crystal	case	theory	remark	highest-frequency Γ mode without LO–TO splitting [cm^-1]	lab value
β-indium monoselenide	+2% biaxial strain in the (0001) plane, other dimensions held	rev-vdW-DF2	without LO-TO splitting	210	unstrained InSe (P63/mmc): highest zone-centre phonon = 227 cm⁻¹ (micro-Raman at room temperature)